Benchmark for alpha-CoV2O6 (C2/m)

### Net moment
| source | value | notes |
|---|---|---|
| r2SCAN+U+rVV10 | 0 μB/atom | calculated |
| r²SCAN | 0.333 μB/atom | calculated |
| r2SCAN+U | 0 μB/atom | calculated |
| r2SCAN+rVV10 | 0 μB/atom | calculated |
| measured | 0.5 μB | saturation moment per atom, powder, in a saturating field, 2 K, SQUID-VSM |